Simulation summary

Calculations on portlandite slaked lime with LAK (remark: without LO-TO splitting) yield a highest optical phonon frequency at Γ of 3807 cm⁻¹. Experimentally, it has a highest zone-centre phonon of 3637 cm⁻¹ (portlandite, powder, FTIR).
Calculations on D022 vanadium trialuminide with vdW-DF2 yield a ΔHf of -0.30 eV/atom. In the lab, it shows a formation enthalpy of -111 kJ/mol (at 298 K, by calorimetry).
With rVV10, we obtain for lacunar spinel GaMo4S8 in F-43m a net magnetic moment μ of 0.08 Bohr magnetons per atom.
With PBE, we obtain for orthorhombic Gd4GaSbS9 in Aea2 a ΔHf of -1.56 eV/atom.
With vdW-DF-cx, we obtain for cubic GdPd3 in Pm-3m a volume per atom of 17.0 A^3/atom. In experiments on it, the volume is 16.98 Å³/atom (diffraction).
With MS2, we obtain for fluorite-type strontium chloride a ΔHf of -2.66 eV/atom. Measurements on it find a formation enthalpy of -829 kJ/mol (298 K).
With B3LYP, we obtain for monoclinic KEuSiS4 in P2_1 a site-resolved spin magnetic moment of Eu of 6.24 Bohr magnetons.
Calculations on wolframite nickel tungstate with vdW-DF-cx yield a volume per atom of 10.4 A^3/atom. Experimentally, NiWO4 (P2/c) has a volume of 10.65 Å³/atom (diffraction).
With revPBE, we obtain for hcp Mg in P63/mmc a K0 of 35 GPa. As measured, Mg (P63/mmc) has a bulk modulus of 34 GPa (polycrystal, 293 K).
With revPBE+D3, we obtain for ThSi2-type barium digermanide a lattice parameter a of 4.729 Å and a lattice parameter c of 14.652 Å. Measurements on it find a = 4.769, c = 14.737 Å (diffraction).
With vdW-DF2, we obtain for pyrophanite (MnTiO3) in R-3 a theoretical E_gap of 1.35 eV.
Calculations on marcasite-type iron diselenide with revTPSS yield a vL of 5.98 km/s, a shear-wave speed of 3.68 km/s and a Debye characteristic temperature of 476 K. In the lab, it shows a Debye temperature of 366 K (calorimetric, low-temperature limit).
Calculations on Sc5Ga3 in P63/mcm with HSE06 yield a net magnetic moment μ of 0.00 Bohr magnetons per atom.
Calculations on Na3MoO4Cl in P4/nmm with AM05 yield a lattice parameter a of 7.564 Å and a lattice parameter c of 5.382 Å. In the lab, it shows a = 7.494, c = 5.341 Å (296 K, diffraction).
Calculations on alpha-bismuth triborate in C2 with vdW-DF2 yield an effective isotropic shear modulus μ of 24.9 GPa, an E_iso of 64.2 GPa, an orientation-averaged Poisson's ratio of 0.287, a second-order elastic constant C11 of 181 GPa, a second-order elastic constant C12 of 68.0 GPa and a second-order elastic constant C13 of 60.2 GPa.
With r2SCAN+D4, we obtain for Be2SiO4 in R-3 an effective isotropic shear modulus μ of 105 GPa, an E_iso of 266 GPa, an orientation-averaged Poisson's ratio of 0.271, a second-order elastic constant C11 of 338 GPa, a second-order elastic constant C12 of 143 GPa and a second-order elastic constant C13 of 92.3 GPa. As measured, it has a shear modulus of 98.9 GPa (phenacite, single crystal, 298 K, isotropic average), a C11 of 341.9 GPa (phenacite, single crystal, 298 K), a C12 of 148 GPa and a C13 of 136 GPa.
Calculations on tetragonal V5Ge3 in I4/mcm with SCAN yield a lattice parameter a of 9.520 Å and a lattice parameter c of 4.788 Å. When it is measured, a = 9.55, c = 4.83 Å (W5Si3 type).
Calculations on chalcopyrite zinc tin phosphide with optB86b-vdW yield an effective isotropic shear modulus μ of 39.0 GPa, an E_iso of 98.3 GPa, an orientation-averaged Poisson's ratio of 0.261, a second-order elastic constant C11 of 103 GPa, a second-order elastic constant C12 of 51.9 GPa and a second-order elastic constant C13 of 51.2 GPa.
With r²SCAN, we obtain for tetragonal Cu2CoSnS4 (copper cobalt tin sulfide) in I-42m a site-resolved spin magnetic moment of Co of 2.25 Bohr magnetons.
With revPBE, we obtain for tetragonal diiron boride a net magnetic moment μ of 1.29 Bohr magnetons per atom. In experiments on it, the saturation moment per atom is 1.27 μB (CuAl2 type).
With PBE+D3, we obtain for NaOsO3 in Pnma a site-resolved spin magnetic moment of Os of 0.74 Bohr magnetons. Measurements on it find an ordered moment of 1 μB (for Os, by neutrons and x-rays).
Calculations on ferroelectric LiNbO3 in R3c with rev-vdW-DF2 yield a lattice parameter a of 5.149 Å and a lattice parameter c of 13.912 Å. Experimentally, it has a = 5.149, c = 13.862 Å (ferroelectric rhombohedral, hexagonal setting, X-ray powder diffraction).
Calculations on hexagonal Bi3(TeO6)(BO3) in P6_3 with PBEsol yield a ΔHf of -1.50 eV/atom.
With r2SCANh, we obtain for orthorhombic EuCdGeS4 in Ama2 a lattice parameter a of 10.298 Å, a lattice parameter b of 10.212 Å and a lattice parameter c of 6.461 Å.
Calculations on Ba3Zr2S7 in P42/mnm with r²SCAN yield a ΔHf of -2.20 eV/atom.
Calculations on cubic Al (aluminum) in Fm-3m with revPBE yield a second-order elastic constant C33 of 110 GPa, a second-order elastic constant C44 of 32.5 GPa and a second-order elastic constant C66 of 32.5 GPa. In experiments on it, the C44 is 28.4 GPa (fcc, single crystal, 298 K).
With BLYP, we obtain for rhombohedral Na3Li(SO4)2·6H2O in R3c an effective isotropic shear modulus μ of 13.8 GPa, an E_iso of 35.4 GPa, an orientation-averaged Poisson's ratio of 0.281, a second-order elastic constant C11 of 47.2 GPa, a second-order elastic constant C12 of 19.3 GPa and a second-order elastic constant C13 of 15.2 GPa.
With G0W0 and the Bethe-Salpeter equation, for the lowest exciton, which may be dark or indirect, we obtain for Bi4Ge3O12 in I-43d (on the r2SCAN structure) a theoretical optical band gap energy of 5.02 eV. In experiments on it, the band gap is 4.1 eV (eulytite, 298 K, approximate).
With r2SCANh, we obtain for BaCuSeF in P4/nmm a lattice parameter a of 4.223 Å and a lattice parameter c of 9.165 Å. Measurements on it find a = 4.239, c = 9.122 Å.
Calculations on bcc chromium with PBEsol yield a K0 of 284 GPa. As measured, it has a bulk modulus of 160.1 GPa (293 K).
Calculations on cubic calcium titanate in Pm-3m with LDA yield a volume per atom of 11.0 A^3/atom. When CaTiO3 (Pnma) is measured, the volume is 11.18 Å³/atom (298 K, diffraction).
With LDA, we obtain for CsCl-type HoRh (remark: 4f moments left out) a net magnetic moment μ of 0.00 Bohr magnetons per atom.